formula & space group & system & method & remark & E_f [eV per atom] & lab value \\
\hline
Bi3InS6 & R-3m & R-3m order with 17% unlike pairs & rev-vdW-DF2 & - & -0.51 & - \\
Au5Cu4Bi & P3m1 & - & PET-OMAD-S (machine-learned potential) & - & 0.06 & - \\
Rb2AgP & Cmcm & - & PET-OMAD-S (machine-learned potential) & - & -0.30 & - \\
BeCuGaSe3 & Cm & Cm order with 57% unlike pairs & optB86b-vdW & doubtful: it includes the strain energy of another functional's geometry & -0.52 & - \\
half-Heusler ErNiSb & F-43m & - & PET-OMat-S (machine-learned potential) & - & -0.90 & - \\
La3Se2S & Immm & - & optB88-vdW & doubtful: it includes the strain energy of another functional's geometry & -2.19 & - \\
ordered Ga1.5Al0.5NAs & Pm & - & r2SCAN meta-GGA & - & -0.33 & - \\
HfTi4N5 & I4/mmm & - & r²SCAN+SOC & doubtful: it includes the strain energy of another functional's geometry & -1.92 & - \\
ScPS2 & C2/c & - & PET-OMAD-S (machine-learned potential) & - & -0.92 & - \\
La3HgO & Pm-3m & - & HSE06 hybrid DFT & doubtful: it includes the strain energy of another functional's geometry & -1.47 & - \\
SrIrPd & Imma & - & r2SCAN meta-GGA & - & -0.46 & - \\
MoReGaC & P-3m1 & - & r2SCAN meta-GGA & - & 0.12 & - \\
Ag2Se3 & Immm & - & r²SCAN+SOC & doubtful: it includes the strain energy of another functional's geometry & 0.10 & - \\
HfFeRhIn & P-42m & - & HSE06 hybrid DFT & doubtful: it includes the strain energy of another functional's geometry & -0.37 & - \\
Ti2Co3Al & P4/mmm & - & PET-OMat-S (machine-learned potential) & - & -0.49 & - \\
RuFeCu4 & Pmmm & - & SevenNet-0 (machine-learned potential) & - & 0.21 & - \\
AuIn2BiSe2 & I-4m2 & - & DFT-LDA & doubtful: it includes the strain energy of another functional's geometry & -0.08 & - \\
PtNi & Pmmn & - & DFT-LDA & doubtful: it includes the strain energy of another functional's geometry & -0.01 & PtNi (P4/mmm): formation enthalpy -19 kJ/mol (298 K, calorimetry) \\
TaTiSn2Se8 & C2/m & - & r2SCAN meta-GGA & - & -0.73 & - \\
MoRuCo & Amm2 & - & DFT-LDA & doubtful: it includes the strain energy of another functional's geometry & 0.02 & - \\
ordered Sn1.5Si1.5P4 & Pm & - & HSE06 hybrid DFT & doubtful: it includes the strain energy of another functional's geometry & 0.13 & - \\
Ir3Pb4 & R-3m & - & DFT-LDA & doubtful: it includes the strain energy of another functional's geometry & 0.37 & - \\
Ni2FeCo & I-4m2 & - & DFT-LDA & - & -0.02 & - \\
SnBiTe3 & R-3 & - & MACE-MPA-0 (machine-learned potential) & doubtful: it includes the strain energy of another functional's geometry & -0.21 & - \\
ordered BeZnS0.5Te1.5 & R3m & - & PET-OMat-S (machine-learned potential) & - & -0.50 & - \\
Hf2Mg2C & R-3m & - & PET-MAD-S 1.6 (machine-learned potential) & - & -0.41 & - \\
LiPd2Zn & Fm-3m & - & rMS-RPBEl & - & -0.55 & - \\
Hf3PtSe8 & P-1 & P-1 order & PET-OMAD-S+D3(BJ) (machine-learned potential) & - & -1.00 & - \\
ordered Ba0.5Sr0.5PtO3 & P3m1 & - & DFT-LDA & doubtful: it includes the strain energy of another functional's geometry & -1.89 & - \\
YLuTa2N4O2 & Fmm2 & - & MACE-MPA-0+D3(BJ) (machine-learned potential) & - & -2.01 & - \\
Nb2Rh2AlSb & I-42d & - & r2SCAN meta-GGA & - & -0.64 & - \\
naphthalene (C10H8) & - & - & SevenNet-0+D3(BJ) (machine-learned potential) & - & -0.09 & formation enthalpy 78.53 kJ/mol (298.15 K, combustion calorimetry) \\